Simulation summary

RbYIn₂F₆ (space group R3) was studied in DFT-HSE06, where its computed lowest direct bandgap equals 4.300 eV.
Within Hartree-Fock, MgCd4S2Se3 (space group R3m) (-4.5% uniaxial strain along [0001]) is found to have a computed lowest direct bandgap of 7.793 eV.
Ga₂AlPAs₂ (space group I-4m2) (-0.8% biaxial strain in the (001) plane) was studied in r2SCAN+D3(BJ), where its computed lowest direct bandgap equals 1.905 eV.
Within DFT-HSE06, Si₅C (space group I-4m2) (+2.25% biaxial strain in the (001) plane, other dimensions held) (remark: doubtful) is found to have a computed lowest direct bandgap of 0.284 eV.
Within r2SCANh, SrCaSb (space group I4/mmm) is found to have a computed lowest direct bandgap of 0.804 eV.
double perovskite Ba2YSbO6 (space group Fm-3m) was studied in SCAN+rVV10, where its computed lowest direct bandgap equals 4.710 eV.
Within SOGGA, RaBaSe₂ (space group R-3m) (on the lattice of RaSrSe2) is found to have a computed lowest direct bandgap of 1.789 eV.
As measured, MgZnO2 (alloy, P63mc) has a band gap of 4.5 eV (film). MgZnO₂ (space group P-6m2) (+1.6% uniaxial strain along [1-100]) was studied in DFT-r2SCAN, where its computed lowest direct bandgap equals 2.502 eV.
RbScGeCl6 (space group P312) (-2.25% biaxial strain in the (10-10) plane) was studied in GW (G0W0@PBE), where its computed lowest direct bandgap equals 5.767 eV.
SnSi₅ (space group I-4m2) (-1.5% uniaxial strain along [001]) was studied in DFT-PBEsol (remark: doubtful: the gap is so narrow that the bands may be crossed or inverted), where its computed lowest direct bandgap equals 0.133 eV.
BaSb₂O₄ (space group R-3m) was studied in r2SCAN+D3(BJ), where its computed lowest direct bandgap equals 2.646 eV.
Experiment gives CdS (F-43m) a band gap of 2.42 eV (sphalerite, 298 K). zincblende CdS was studied in WC, where its computed lowest direct bandgap equals 0.973 eV.